Simulation summary

At the r2SCAN+rVV10 level, SrAu2GeS4 [I222] shows a cell volume per atom of 23.6 Å³ per atom.

According to r²SCAN, YRu [Pm-3m] has a heat of formation of -0.29 eV atom⁻¹.

According to PBE, from the optical spectrum, Li5Ni3N3 [P-62m] (wavelength: 633, thickness: 10) has a free-carrier plasma energy of 4.87 eV.

At the r2SCAN+rVV10 level, NaZnP [P213] shows a total magnetic moment per atom of 0.00 μB per atom.

According to r²SCAN, LiMg3In2 [P-62m] has a cell volume per atom of 22.1 Å³ per atom.

At the HSE06+D3 level, K2O [P-62m] shows a calculated Eg of 3.77 eV.

According to r²SCAN, Heusler YPd2Sn has a cell volume per atom of 19.2 Å³ per atom. When YPd2Sn (Fm-3m) is measured, the volume is 18.96 Å³/atom (diffraction).

According to r2SCAN+rVV10, cinnabar-type HgSe [P3221] has a total magnetic moment per atom of 0.00 μB per atom.

At the r2SCAN+rVV10 level, MgIrCuSn [F-43m] shows a planar-surface αs of 36 % and a localized surface plasmon resonance quality factor −ε1/ε2 at 800 nm of 2.02.

At the r2SCAN+rVV10 level, CsKSnClF3 [C2/m] shows a heat of formation of -2.56 eV atom⁻¹.

At the r²SCAN level, ScAl3O3N2 [R3m] shows a total magnetic moment per atom of 0.00 μB per atom.

According to r2SCAN+rVV10, Ta2O4ICl [Amm2] has a heat of formation of -2.52 eV atom⁻¹.

At the r²SCAN level, CaPb [P4/mmm] shows a planar-surface αs of 33 %, a localized surface plasmon resonance quality factor −ε1/ε2 at 633 nm of 0.85, a 633 nm reflectivity of 73 %, a luminous transmittance in daylight (10 nm film) of 51 % and an absolute reflectance anisotropy between polarizations at 633 nm of 43 points.

At the r2SCAN+rVV10 level, rock-salt InTe shows a plasma energy (minimum over polarisation directions) of 6.80 eV, a planar-surface αs of 38 %, a localized surface plasmon resonance quality factor −ε1/ε2 at 532 nm of 0.00, a 532 nm reflectivity of 50 % and a luminous transmittance in daylight (10 nm film) of 29 %.

At the r2SCAN+rVV10 level, Li2BeZnSb2 [P-4m2] shows a cell volume per atom of 18.4 Å³ per atom.

According to r2SCAN, of the electrons alone, at long wavelengths, KBi(IO3)4 [P21212] has a refractive index anisotropy (Δn) of 0.038 and a refr. index of 2.102.

According to r2SCAN+rVV10, ThNI [P4/nmm] has an average electron effective mass of 0.81 m_0.

At the PBE+D3 level, TaNbO5 [Pmn21] shows a cell volume per atom of 14.0 Å³ per atom.

According to r2SCAN+D4, VO(OH)2 [C2/c] has a heat of formation of -1.87 eV atom⁻¹.

At the r²SCAN level, K2Sr2PbO5 [C2/m] shows a heat of formation of -1.99 eV atom⁻¹.

At the r2SCAN+rVV10 level, Cs4PtAu3 [C2/m] shows a photon-energy span of the optically clear window above the lowest-lying plasmon mode of 0.00 eV, a spectral bandwidth of optical hyperbolicity of 1.08 eV, a chroma of 4, a L* of 59, a CIE a* of 3 and a b* color value (+ yellow, − blue) of 2.

At the the Bethe-Salpeter equation (on r2SCAN's bands, from G0W0's gap) level, GeSiAs2O7 [P1] (gap: G0W0) shows a calculated first bright exciton energy (based on the G0W0 gap) of 6.05 eV.

At the GGA-PBE level, ZrRu3C [Pm-3m] shows a heat of formation of -0.34 eV atom⁻¹.

According to r2SCAN+rVV10, Li2BaSiSe4 [I-42m] has a total magnetic moment per atom of 0.00 μB per atom.